Crystal  Space group  Case  Method  Remark  Result  expt.
Th2Pd  I4/mcm  -  MACE-MPA-0 (machine-learned potential)  without LO-TO splitting  highest zone-center phonon 124 cm⁻¹  -
AuInSTe  I212121  -  LAK  doubtful: it includes the strain energy of another functional's geometry  formation energy -0.37 eV per atom  -
MnVNP  Cc  +0.8% biaxial strain in the (001) plane  rev-vdW-DF2  -  calculated band gap 0.00 eV  -
WRu  Fd-3m  -  GGA-PBE  -  volume 15.1 Å³ per atom  -
TiTa  Cmmm  +3% strain applied along the [100] axis  GGA-PBEsol  -  density of states within about 0.2 eV of the Fermi level 1.788 states/eV per atom; mean Fermi velocity 3.563 10⁵ m/s; energy relative to the unstrained cell 3.854 meV/atom; uniaxial stress, positive in tension 2.175 GPa  -
rock-salt AgCl  Fm-3m  +1.5% uniaxial strain along [110]  rSCAN  -  electron effective mass 0.28 electron masses  unstrained AgCl (Fm-3m): electron mass 0.302 m_e
AlTaW2Mo4  R-3m  -  PET-OMat-S (machine-learned potential)  -  lowest optical phonon at the zone centre (negative if imaginary) 109.2 cm⁻¹  -
W4SeS7  R3m  +1% biaxial strain in the (0001) plane  PBE+D3(BJ)  -  energy relative to the unstrained cell 3.143 meV/atom; mean in-plane stress, positive in tension 2.802 GPa  -